alpha-Th2Fe7 (P63/mmc): theory against experiment

Volume
- calculated, r²SCAN: 15.98 Å³/atom
- expt.: 16.08 Å³/atom (diffraction)

Net moment
- calculated, r²SCAN: 1.712 μB/atom
- expt.: 1.07 μB (saturation moment per atom, Ce2Ni7 type, 0 K)